DFT results

YMn3CoB (P6/mmm)
functional: r2SCAN
maximum local magnetic moment: 2.93 μ_B
saturation magnetisation μ_0M_s: 1.37 T
unsigned degree of spin polarisation at E_F: 57 %
min(E_non-FM) − E_FM: 65 meV per magnetic atom

Ni7O8 (P2/m)
functional: r²SCAN+U
D_calc: 6.25 g/cc
formation energy with respect to competing phases: 77 meV atom⁻¹
DOS at the Fermi level: 0.23 per eV per atom

Rb3GdO3 (P213)
functional: r2SCAN
computed smallest direct gap: 2.95 eV

Cs2BeS2 (Ibam)
functional: HSEsol
computed band gap E_g: 3.88 eV

MoB3P5 (P3m1), compare: mixture
functional: LDA against the same mixture
E(compound) − E(competing-phase mixture) in DFT-LDA: 51 meV atom⁻¹

Tl4TeO5 (P-1)
functional: r²SCAN+rVV10
computed smallest direct gap: 1.46 eV

KNa2MnF6 (P-1)
functional: r²SCAN+U
maximum local magnetic moment: 3.29 μ_B
saturation magnetisation μ_0M_s: 0.00 T

MgIn2Te4 (I-4)
functional: PBE
computed smallest direct gap: 1.17 eV

Ra2LaBiO6 (C2/m)
functional: r²SCANh
computed band gap E_g: 3.56 eV

PbTaO4 (P2/c)
functional: r²SCAN+rVV10
E_f: -2.29 eV atom⁻¹

RbGeSb (P6_3mc), NM calculation
functional: r²SCAN+rVV10
E_f: -0.32 eV atom⁻¹

KNiCoF6 (P2/m), element: Co
functional: PBEsol+U+V (U and V by linear response)
highest PBEsol+U+V on-site magnetic moment: 3.02 μ_B

Cs2MnI4 (Pnma)
functional: r²SCAN+U+rVV10
E_f: -1.40 eV atom⁻¹

BaReF6 (R-3m)
functional: r2SCAN
mean atomic volume: 14.9 Å³ per atom

orthorhombic ruthenium ditelluride
functional: r²SCAN+rVV10
energy release (−ΔE) on reactive uptake of O2: 3.06 eV per molecule
first-step O2 uptake by mass: 26.9 %

double perovskite cesium silver indium bromide
functional: DD-r²SCANH with spin-orbit coupling
computed band gap E_g: 2.36 eV
experimental value: optical gap = 2.36 eV (powder, diffuse reflectance)

Mn2Be3Si (P6_3/mmc)
functional: PBE
D_calc: 4.82 g/cc
formation energy with respect to competing phases: 7 meV atom⁻¹
cohesion energy: 4.21 eV atom⁻¹
DOS at the Fermi level: 0.39 per eV per atom

L12 TiIr3 (Pm-3m)
functional: PBE
D_calc: 17.83 g/cc
formation energy with respect to competing phases: -182 meV atom⁻¹
cohesion energy: 7.54 eV atom⁻¹
DOS at the Fermi level: 0.73 per eV per atom

TiPtSi (F-43m)
functional: r²SCAN+rVV10
bulk modulus B: 184 GPa

silver(II) oxide (AgO) (P6_222), NM calculation
functional: r2SCAN
D_calc: 7.93 g/cc
cohesion energy: 2.99 eV atom⁻¹
DOS at the Fermi level: 0.46 per eV per atom
experimental value: AgO (P21/c): density = 7.5 g/cm³ (298 K)

Si2O3Br2 (C2)
functional: rev-vdW-DF2
mean atomic volume: 23.9 Å³ per atom

ScNbBO (Pmmn)
functional: PBE
net spin moment: 0.00 μB/atom

NdPaRu3Si3 (P4/nmm), NM calculation
functional: r2SCAN
remark: 4f levels left out
computed band gap E_g: 0.00 eV

Bi2GeTe4 (R-3m)
functional: r²SCAN+rVV10
D_calc: 7.31 g/cc
cohesion energy: 2.93 eV atom⁻¹
experimental value: density = 7.54 g/cm³ (hexagonal, experimental density)

LiCrF4 (P2_1/c)
functional: r²SCAN+U
E_f: -3.10 eV atom⁻¹

SRO (SrRuO3) (Imma)
functional: r2SCAN
mean atomic volume: 12.1 Å³ per atom
experimental value: SrRuO3 (Pnma): volume = 12.08 Å³/atom (diffraction)

Sr3La2W2O12 (R-3)
functional: HSE06
computed band gap E_g: 4.74 eV

CoFe3O6 (Cm)
functional: HSE06
computed smallest direct gap: 2.65 eV
D_calc: 4.92 g/cc

LiMn2O3(OH)3 (Cm)
functional: r2SCAN
computed band gap E_g: 2.71 eV

Sc3Cu4Ge4 (Immm)
functional: r2SCAN
E_f: -0.61 eV atom⁻¹

KCaBi (Pnma)
functional: mBJ
computed E_g^dir − E_g (mBJ): 0.00 eV

LiMnWCl6 (P312)
functional: r²SCAN with spin-orbit coupling in second variation
r2SCAN orbital moment on the atom with the largest magnetic moment: 0.000 μ_B